Simulation summary

Formula, Space group, Case, experiment, Theory, Result
Na2CdGeS4, Pc, -, -, HSE06 with spin-orbit coupling, calculated band-gap energy 3.5 eV
Fe20Be20AlSi19, P4, -, -, r²SCAN, formation energy from the elements -0.2 eV atom⁻¹
Ti2CrSn4, Cccm, -, -, r²SCAN, calculated density 7.13 g cm⁻³; signed distance to the hull of all other phases (positive above) 95 meV atom⁻¹; crystal binding energy relative to isolated atoms 3.82 eV atom⁻¹; DOS at the Fermi level 0.52 per eV per atom
Hf4CoC2, Cmcm, (011) surface, -, r²SCAN, surface energy σ 2.4 J/m^2
NbTeF2, R-3, -, -, r²SCAN+rVV10, calculated band-gap energy 0.0 eV
LaMoN3, R3c, -, -, r²SCAN, formation energy from the elements -1.1 eV atom⁻¹
VRu2B, P21/m, -, -, r²SCAN, formation energy from the elements -0.4 eV atom⁻¹
ScCo2Ge, Fm-3m, -, -, r²SCAN, shear modulus 88 GPa; E 220 GPa
Zn3SnSe5, C2221, -, -, r²SCAN+rVV10, volume 25 A^3/atom
Fe7B3, P63mc, -, -, GGA-PBEsol, formation energy from the elements -0.3 eV atom⁻¹
β-CoSn3, -, -, -, r²SCAN, maximum local magnetic moment 0.99 μB; saturation magnetization 0.00 T; magnitude of the spin polarisation of the Fermi-level density of states 0.00 %; FM stabilisation energy against the most favourable competing order -30 meV per magnetic atom
HgTe(100), P42/mnm, -, -, r²SCAN+rVV10, surface energy σ 0.1 J/m^2
NiPtCu, I4mm, -, -, r²SCAN, shear modulus 73 GPa; E 196 GPa
TeI2, I41/amd, -, -, r²SCAN+rVV10, calculated density 4.77 g cm⁻³; signed distance to the hull of all other phases (positive above) 197 meV atom⁻¹; crystal binding energy relative to isolated atoms 1.72 eV atom⁻¹; DOS at the Fermi level 0.48 per eV per atom
CrV3O8, C2, -, -, r²SCAN+U, total magnetic moment per atom 0.4 μB per atom
La2O3, Pnma, -, "La2O3 (C-form, Ia-3): optical gap = 5.6 eV (film, onset of strong absorption, UV absorption edge); La2O3 (P-3m1): band gap = 5.5 eV (optical edge)", HSE06, calculated Eg^dir 4.08 eV; calculated E_gap with SO coupling 3.82 eV